Simulation summary

r2SCAN+rVV10 run on Rb5Pd2Cl9 [I4/mmm] finished: formation enthalpy = -1.73 eV/atom
r²SCAN run on NaLaHf2S6 [C2/m] finished: formation enthalpy = -1.90 eV/atom
r²SCAN run on IrAsP [P2_1/c] finished: formation enthalpy = -0.64 eV/atom
HSE06 run on Li2SiF6 [P31c] finished: formation enthalpy = -3.24 eV/atom; vs measured: Li2SiF6 (P321): formation enthalpy -2880 kJ/mol, or -3.317 eV/atom (298.15 K)
GGA-PBE run on CrSnF4 [R3] finished: formation enthalpy = -2.18 eV/atom
r²SCAN run on Ta2W3N4 [P6_3/mmc] finished: formation enthalpy = -0.71 eV/atom
r2SCAN+rVV10 run on Ag2PbSnI6 [R3] finished: formation enthalpy = -0.46 eV/atom
r²SCAN run on ZrMnP [P-62m] finished: formation enthalpy = -1.07 eV/atom
r²SCAN run on B33 ZrPt, without spin polarization finished: formation enthalpy = -1.21 eV/atom; vs measured: ZrPt (Cmcm): formation enthalpy -190 kJ/mol
r²SCAN run on Na2RhH7 [Cmcm] finished: formation enthalpy = -0.29 eV/atom
r²SCAN run on K3Ni6Ge2P4 [Cm] finished: formation enthalpy = -0.48 eV/atom
PBE0 run on KBrF4 [P4/mmm] finished: formation enthalpy = -1.61 eV/atom; vs measured: KBrF4 (I4/mcm): formation enthalpy -967.4 kJ/mol (quoted from Shagalov's 2010 dissertation)
r²SCAN run on UOsIrBe2 [P4/nmm] finished: formation enthalpy = -0.38 eV/atom
r²SCAN run on YBiCl6 [P-6] finished: formation enthalpy = -1.86 eV/atom
r2SCAN+U run on LiMo2F7 [C2/m] finished: formation enthalpy = -2.81 eV/atom
r²SCAN run on CePtGe [I4_1md] finished: formation enthalpy = -1.14 eV/atom